We ran PBEsol on TiRe2 (space group P6_3/mmc, hexagonal) and found that its DOS near E_F (about ±0.4 eV) is 1.096 states/eV per atom, its Hill-averaged shear modulus G_H is 72.27 GPa, its isotropic Young's modulus in the Voigt–Reuss–Hill (VRH) scheme is 199.5 GPa, its single-crystal elastic constant C11 is 381.8 GPa, its single-crystal elastic constant C12 is 246.0 GPa and its single-crystal elastic constant C13 is 205.3 GPa. We ran PBE on a neutral P vacancy defect (site 3 of 6) in InGa5P6 (space group P1, triclinic) (supercell size: 24 atoms) (remark: doubtful) and found that its net magnetic moment of the simulation cell (spin only) is 0.435 μB and its maximum site-projected spin moment is 0.063 μB. When rock-salt ZrC (space group Fm-3m) is calculated with PBE, the lattice constant a is 4.710 angstrom, the density is 6.561 g/cc, the mean NN distance is 2.355 angstrom and the shortest interatomic distance is 2.355 angstrom. Measurements on it find a = 4.67 Å (face-centred cubic) and a density of 6.59 g/cm³ (B1 (NaCl)). We ran PBE on substitutional Na on the Hf site in HfTaNbC3 (space group P3m1, trigonal) (1/4 substitution) and found that its lattice constant a is 3.201 angstrom, its lattice constant c is 7.889 angstrom, its average distance from the impurity site to the 6 nearest atoms is 2.376 angstrom and its atomic volume change ΔΩ/Ω_0 is 0.281 %. When the (10-10) face of ordered ZnS0.5Se0.5 (space group P6_3mc, hexagonal) (6.7-Å-thick slab) is calculated with Stillinger-Weber (force field), the surface energy is 0.90 J/m2. We ran PBEsol on Ir3Ni2PtCu3 (space group P31m) (remark: doubtful: it includes the strain energy of another functional's geometry) and found that its IrNiCu–IrPtCu mixing energy (P3m1 endmembers as reference) is -17.98 meV atom⁻¹. We ran PET-OMat-S+D3(BJ) (machine-learned potential) on Se (space group P3_121, trigonal) and found that its V/N is 25.3 Å3/atom. As measured, Se (P3121) has a volume of 27.10 Å³/atom (diffraction). When the (11-20) surface of Tl2VCS (space group P-6m2) (3.5 Å film) is calculated with MACE-MPA-0 (machine-learned potential), the surface energy is 0.67 J/m2. We ran PBE+D3(BJ) on HfZrS3Se (space group P3m1, trigonal) and found that its lattice constant a is 3.645 angstrom and its lattice constant c is 11.64 angstrom. We ran MACE-MPA-0 (machine-learned potential) on IrCuAl4 (space group I422, tetragonal) and found that its formation enthalpy is -0.47 eV per atom. When the (100) face of Ta2WMo2 (space group C2/m, monoclinic) (13.1-Å-thick slab) is calculated with PBEsol, the vacuum work function is 3.68 eV. When the (001) face of Hf3C2N (space group Immm, orthorhombic) (4.9-Å-thick slab) is calculated with PBEsol, the vacuum work function is 3.84 eV. We ran PBE on CeSnO4 (space group I4_1/amd, tetragonal) and found that its formation enthalpy is -2.33 eV per atom. When Sb substituting for Zn (site 2 of 2) in CdZnTe2 (space group P1) (1 in 8) is calculated with r2SCAN+rVV10 (remark: doubtful: it includes the strain energy of another functional's geometry), the substitutional energy is 2.53 eV. When TiGeO4 (space group P2_1/c, monoclinic) is calculated with MACE-MPA-0+D3(BJ) (machine-learned potential), the formation enthalpy is -2.53 eV per atom. We ran PW91 on the (0001) face of NaMo3Se3 (space group P6_3/m, hexagonal) (6.7-Å-thick slab) and found that its vacuum work function is 3.98 eV. We ran PBE+D3(BJ) on the (100) face of Cs3BrI2 (space group Cmmm, orthorhombic) (9.4-Å-thick slab) and found that its conduction band minimum below the vacuum level is 0.93 eV. We ran AM05 on ordered RuGe0.5Si0.5 (space group P2_1, monoclinic) (remark: doubtful: it includes the strain energy of another functional's geometry) and found that its formation enthalpy is -0.51 eV per atom. When a (11-20) film of ordered Cs0.5K0.5Br (thickness of about 7 Å, with substitution of the outermost Cs by Na) is calculated with PBE0@PBE, the calculated band gap is 5.72 eV. When a sheet of BiSb3Te6 (space group Pm) (1 layer) is calculated with PBE+D3(BJ), the conduction band minimum below the vacuum level is 4.20 eV. When a sheet of 24H-CdI2 (space group P3m1, trigonal) (2-layer slab) is calculated with r2SCAN+D3(BJ), the calculated E_g (direct) is 2.971 eV. When CdI2 (P63mc) is measured, the smallest direct gap is 3.8 eV (at an unstated temperature, by optical reflectivity, on a single crystal). When Ta2MoWO11 (space group R3m, rhombohedral) is calculated with LDA, the V/N is 14.8 Å3/atom. We ran PBEsol on TiNbGe4 (space group F222, orthorhombic) and found that its formation enthalpy is -0.47 eV per atom. When Rh2CuAl (space group Pmm2, orthorhombic) is calculated with PET-OMat-S (machine-learned potential), the V/N is 13.5 Å3/atom. When the (11-20) face of ordered Ga0.5Al0.5As (space group R3m, rhombohedral) (6.0-Å-thick slab) is calculated with r²SCAN, the mean NN distance is 2.438 angstrom, the geometric slab thickness excluding atomic radii is 4.479 angstrom and the shortest interatomic distance is 2.418 angstrom. We ran PBE on the (001) face of orthorhombic BaF2 (4.0-Å-thick slab) and found that its ionization energy is 7.69 eV. We ran MACE-MPA-0 (machine-learned potential) on Co4Cu3 (space group P3m1) and found that its single-crystal elastic constant C44 is 51.57 GPa. When the (010) face of VW (space group Cmmm, orthorhombic) (4.4-Å-thick slab) is calculated with PBEsol, the DOS near E_F (about ±0.2 eV) is 1.405 states/eV per atom. When a neutral Cd vacancy (next to 2 Cd and 6 Pt) in Sr2Pt5Cd5 (space group Amm2) (36-atom cell, from the pure elements) is calculated with MACE-MPA-0 (machine-learned potential), the formation enthalpy is 0.86 eV. When L12 AgPt3 is calculated with PBE, the DOS near E_F (about ±0.4 eV) is 0.918 states/eV per atom, the Hill-averaged shear modulus G_H is 62.69 GPa, the isotropic Young's modulus in the Voigt–Reuss–Hill (VRH) scheme is 170.5 GPa, the alloy formation energy referenced to the Fm-3m phases of silver and platinum is 27.20 meV atom⁻¹, the Voigt-Reuss-Hill Poisson ratio ν_VRH is 0.360 and the longitudinal sound velocity v_l (polycrystalline) is 3.988 km s⁻¹. When the (001) face of orthorhombic perovskite BaZrS3 (6.9-Å-thick slab) is calculated with HSE06@PBE, the calculated E_g (direct) is 2.806 eV. In the lab, bulk BaZrS3 (perovskite, Pnma) shows a band gap of 1.73 eV (direct, UV-Vis and photoluminescence). When the (110) surface of rock-salt SnAs (space group Fm-3m) (10.1 Å film) is calculated with PBE (remark: doubtful: it includes the strain energy of another functional's geometry), the surface energy is 0.52 J/m2.